Computed values

Task: estimate the revPBE result for an ultrathin sheet of Bi₂AsSbSe₃Te₃ (remark: doubtful).
Answer: CBM depth below vacuum 4.5 eV

Task: estimate the DFT (PBEsol) result for ilmenite (TiFeO₃).
Answer: DOS within ~0.4 eV of EF 0.379 states/eV per atom, spin polarization near EF -99.56 % and highest spin moment of any atom 3.321 Bohr magnetons
Measurements on it find an ordered moment of 4 μB (ilmenite, for Fe).

Task: estimate the DFT (PBE) result for a (111)-oriented film of cobalt disilicide (CoSi₂) (about 9 Å thick, with copper in place of the outermost silicon).
Answer: electron work function 4.3 eV

Q: What does PBE+D3(BJ) give for N substituting for S in 2H-SnS2 (P-3m1) (under +1.6% of biaxial strain in the (0001) plane, 1 in 18)?
A: The ΔE_sub is 3.1 eV.

Q: What does DFT (PBE) give for Na₂MnTa₃O₈ (R3m)?
A: The total magnetic moment per atom is 0.2 μ_B/atom.

Task: estimate the DFT (PBEsol) result for Ti-site Nb (site 2 of 3) in ordered Hf₀.₂₅Ti₀.₇₅O₂ (P2) (1/6 substitution).
Answer: ΔE_sub 1.6 eV

Q: What does DFT (PBEsol) give for a (001)-oriented film of tantalum disilicide (TaSi₂) (about 8 Å thick, with aluminum in place of the outermost silicon)?
A: The electron work function is 3.2 eV.

Task: estimate the HSE06@PBE result for As2Se3 (C2/m).
Answer: calculated energy gap 0.9 eV
When As2Se3 (amorphous) is measured, the optical gap is 1.76 eV (Tauc plot).

Task: estimate the r2SCAN meta-GGA result for N-site B in delta-titanium nitride (1/16 substitution).
Answer: ΔE_sub 2.6 eV

Task: estimate the DFT (PBE) result for the (110) surface of LuAuSn (F-43m) (9.4 Å thin film).
Answer: DOS within ~0.2 eV of EF 0.466 states/eV per atom

Task: estimate the PET-OMAD-S (machine-learned potential) result for PtZnSn₂ (P-3m1).
Answer: Hill shear modulus 22.54 GPa, E_VRH 61.80 GPa, C11 97.55 GPa, C12 72.03 GPa, C13 55.72 GPa and C33 164.3 GPa

Task: estimate the DFT (PBE) result for ordered InAs₀.₅P₀.₅ (Cm).
Answer: avg. distance from P to its 4 NNs 2.595 Å and avg. distance from As to its 4 NNs 2.653 Å

Task: estimate the DFT-LDA result for the (110) surface of copper monotelluride (CuTe) (Fm-3m) (5.7 Å thin film) (remark: doubtful: it includes the strain energy of another functional's geometry).
Answer: surface energy per unit area 0.8 J/m2

Q: What does rev-vdW-DF2 give for the (100) surface of Y₂Pd₂Pb (P4/mbm) (11.6 Å thin film)?
A: The electron work function is 3.4 eV.

Q: What does DFT (PBE) give for the (110) surface of rutile titanium dioxide (6.6 Å thin film)?
A: The ionization potential (IP) is 7.5 eV.
Experiment gives it an ionisation energy of 7.67 eV (single crystal, (110) face, UPS work function plus XPS valence-band edge).

Q: What does vdW-DF give for Sr substituting for K in rhombohedral KNbO3 (R3m) (1 in 7) (remark: doubtful: it includes the strain energy of another functional's geometry)?
A: The ΔE_sub is -2.2 eV.

Q: What does DFT (PBEsol) give for the (001) surface of nickel monosilicide (NiSi) (Pmmn) (4.7 Å thin film)?
A: The avg. NN distance rNN is 2.310 Å, the film thickness t from the outermost nuclear positions is 3.104 Å and the shortest interatomic distance is 2.310 Å.

Q: What does r²SCAN+rVV10 give for the (11-20) surface of WMoN2 (P3m1) (7.3 Å film)?
A: The calculated energy gap is 0.0 eV.

Task: estimate the r2SCAN meta-GGA result for the (001) surface of B31 manganese phosphide (8.8 Å thin film) (remark: doubtful: it includes the strain energy of another functional's geometry).
Answer: surface energy per unit area 1.6 J/m2

Q: What does DFT (PBE) give for the (0001) surface of Pt₂Si₃ (P6₃/mmc) (6.0 Å thin film)?
A: The avg. NN distance rNN is 2.423 Å, the film thickness t from the outermost nuclear positions is 4.039 Å and the shortest interatomic distance is 2.364 Å.

Task: estimate the vdW-DF-cx result for ordered AgBr₀.₅Cl₀.₅ (P4/mmm).
Answer: ΔH_mix relative to AgCl (Fm-3m) and AgBr (Fm-3m) 7.490 meV per atom

Task: estimate the PBEsol+D3(BJ) result for the (100) surface of Si₅C (I-4m2) (H-passivated thin film, t = 7.1 Å).
Answer: ionization potential (IP) 4.1 eV

Task: estimate the r2SCAN meta-GGA result for TiNiGe₂ (Pmn2₁).
Answer: formation energy from the elements -0.3 eV per atom

Task: estimate the DFT (PBE) result for InGa₂Bi₃ (I-4m2).
Answer: Hill shear modulus 16.36 GPa, E_VRH 42.27 GPa, C11 57.90 GPa, C12 17.17 GPa, C13 26.49 GPa and C33 49.20 GPa